Simulation summary

BaCaHf$_2$O$_6$ (#121); optB86b-vdW; calculated E$_g$ 4.16 eV
ordered In$_{0.5}$Al$_{0.5}$N (#156), uniaxial strain ε = +3% along [0001]; HSE06@PBE; calculated E$_g$ 1.07 eV [expt.: In0.5Al0.5N (alloy, wurtzite, P63mc): optical gap 2.56 eV (film, sputtered on sapphire, degenerate n-type 10^20-10^21 cm-3, Burstein-Moss shifted)]
AgCu$_3$OS (#160); r2SCAN meta-GGA; calculated E$_g$ 1.22 eV
Al$_2$In$_2$PAs$_2$Sb (#25); PBE+D4; calculated E$_g$ 0.53 eV
LiGaO2 (P4mm); HSE06 hybrid DFT; calculated E$_g$ 1.47 eV [expt.: LiGaO2 (Pna21): band gap 5.6 eV (powder, optical band gap)]
Sr$_2$ZrPbO$_6$ (#123); HSE06@PBE; calculated E$_g$ 3.23 eV
Ni$_6$In$_2$BiSb (#25); rSCAN; calculated E$_g$ 0.00 eV
NaCl-type barium monoselenide, (001) biaxial strain, ε = +0.75%; HSE06@PBE; calculated E$_g$ 2.73 eV [expt.: unstrained BaSe (NaCl structure, Fm-3m): band gap 3.42 eV (2 K, indirect, X-Gamma)]
ordered Hf$_{0.5}$Zr$_{0.5}$O$_2$ (#4); HSE06@PBE; calculated E$_g$ 5.64 eV
TaNb$_2$AsO$_{10}$ (#6), uniaxial strain ε = -2% along [010]; HSE06 hybrid DFT; calculated E$_g$ 1.80 eV
h-boron nitride, (0001) biaxial strain, ε = +1%; HSE06@PBE; calculated E$_g$ 4.72 eV [expt.: unstrained BN (hexagonal, P63/mmc): band gap 6.4 eV (approximate)]
spinel dicobalt silicate, (001) biaxial strain, ε = -3%; DFT-LDA; calculated E$_g$ 0.00 eV